Simulation summary

WNbSe2Te2 (P3m1, no. 156), Bi dopant on a Nb site (Bi_Nb), 1 out of 4 by PBE+rVV10L -> DOS within ~0.4 eV of EF 0.382 states/eV per atom
InSc2N3 (Amm2, no. 38), Zn dopant on an In site (Zn_In) (site 1 of 2), 1 out of 4 by WC (remark: doubtful: it includes the strain energy of another functional's geometry) -> substitution energy E_sub 0.59 eV
Y4Sc2AlInN8 (P1, no. 1) by DFT (PBE) -> directional harmonic mean hole mass ⟨1/mh*⟩⁻¹ 0.710 m₀, enthalpy of mixing ΔH_mix from the Cm end members Y2ScInN4 and Y2ScAlN4 1.315 meV atom⁻¹
costibite (CoSbS), (100) facet, t_film = 9.0 Å by DFT (PBEsol) -> DOS within ~0.2 eV of EF 0.690 states/eV per atom
HfSnO4 (Cmmm, no. 65), Bi dopant on a Sn site (Bi_Sn), 1-in-4 doping, with +1.6% equibiaxial strain parallel to (100), a {110} plane of the underlying tetragonal lattice by revPBE (remark: doubtful: it includes the strain energy of another functional's geometry) -> substitution energy E_sub 2.25 eV
LaAgOS(100) (P4/nmm, no. 129), t_film = 4.0 Å by DFT (PBEsol) -> E_vac − E_CBM 3.41 eV
GeSi3O8 (Cmmm), neutral Si vacancy (site 1 of 2), 24-atom cell by r2SCAN meta-GGA -> total spin moment per cell 3.97 Bohr magnetons, largest local magnetic moment (spin contribution) 0.495 Bohr magnetons
Pd (Fm-3m) by DFT (PBEsol) -> polycrystalline shear modulus in the Voigt-Reuss-Hill approximation 51.66 GPa, Hill-averaged Young's modulus 143.0 GPa, elastic stiffness coefficient c11 243.7 GPa, elastic stiffness coefficient c12 186.7 GPa, elastic stiffness coefficient c44 76.86 GPa, ν_VRH 0.384; vs expt.: shear modulus 44.1 GPa (polycrystal, 293 K), Young's modulus 123 GPa (fcc), C11 234 GPa, C12 176 GPa (cubic, single crystal), C44 71.7 GPa (single crystal, 300 K, adiabatic), Poisson's ratio 0.39 (296 K, annealed)
Ti2C (C2/m, no. 12), O dopant on a C site (O_C), 1 out of 12 by revPBE -> DOS within ~0.4 eV of EF 0.681 states/eV per atom
SnGeTeSe (Pm, no. 6) by PET-MAD-S 1.6 (machine-learned potential) (remark: doubtful: it includes the strain energy of another functional's geometry) -> enthalpy of mixing ΔH_mix from the Pmn21 end members SnGeSe2 and SnGeTe2 14.27 meV atom⁻¹
Pt4TeS3Se4 (P3m1, no. 156), Br dopant on a Se site (Br_Se) (site 2 of 2), 1 out of 12 by DFT (PBE) (remark: doubtful: it includes the strain energy of another functional's geometry) -> substitution energy E_sub 0.25 eV
Na2TaNbO6 (R-3), neutral Nb vacancy, 40-atom cell by DFT (PBEsol) -> calculated maximum bandgap in the neighbourhood of the Fermi energy 1.749 eV, calculated highest occupied to lowest unoccupied eigenvalue gap 0.000 eV
ZnTe (P6_422, no. 181), Bi dopant on a Te site (Bi_Te), 1 out of 12 by DFT (PBEsol) -> unit-cell parameter a 4.276 angstrom, lattice constant c 9.498 angstrom, mean dopant–neighbour distance over the 4 closest atoms 2.658 angstrom, relative change in volume per atom 0.517 %
NaLi2N3O6 (Imm2, no. 44) by DFT (PBE) (remark: doubtful) -> directional harmonic mean hole mass ⟨1/mh*⟩⁻¹ 4.077 m₀
InGaO3 (R-3, no. 148) by DFT (PBEsol) -> volume 11.2 Å³ per atom; vs expt.: InGaO3 (P63/mmc): volume 11.42 Å³/atom (diffraction)
ZrTiN2 (R-3m), (10-10) surface, 5.4 Å film by DFT (PBE) -> surface energy per unit area 2.49 J/m^2
YHg (Pm-3m), neutral Y vacancy, 32-atom cell, Y-rich by r2SCAN meta-GGA -> ΔEf 1.81 eV
4H-Cu (P6_3/mmc, no. 194), neutral O in an interstitial position (O_i), 36-atom host supercell, chemical potentials taken from the elemental phases by rSCAN (remark: doubtful: it includes the strain energy of another functional's geometry) -> ΔEf 0.05 eV
ZrTiO4, (001) film, about 8 Å thick ({001} on the underlying tetragonal axes), with S for the outermost O by HSE06 hybrid DFT -> calculated energy band gap 2.50 eV
MnFeAuAl (F-43m), neutral Au vacancy, 32-atom cell by DFT (PBEsol) -> mean outward displacement of first-shell atoms from the defect site -0.257 angstrom, maximum displacement of a host atom from its unrelaxed position 0.419 angstrom
Sc4O3SeS2 (C2, no. 5) by DFT (PBE) -> longitudinal wave velocity of the polycrystalline aggregate 6.679 km/s, vt (polycrystal) 3.387 km/s, elastic-constant Debye temperature TD 443.6 K
HfGeSi4N8 (Pm, no. 6) by PET-OMat-S (machine-learned potential) -> highest zone-center phonon frequency of the computed cell 1053 cm^-1
GeSiO4 (P2_1, no. 4) by PBE+D3(BJ) -> calculated maximum bandgap in the neighbourhood of the Fermi energy 3.980 eV, calculated highest occupied to lowest unoccupied eigenvalue gap 3.980 eV
Hf4C3N (Pm-3m), neutral Hf vacancy (next to 6 C), 32-atom cell by DFT (PBE) -> DOS within ~0.4 eV of EF 0.247 states/eV per atom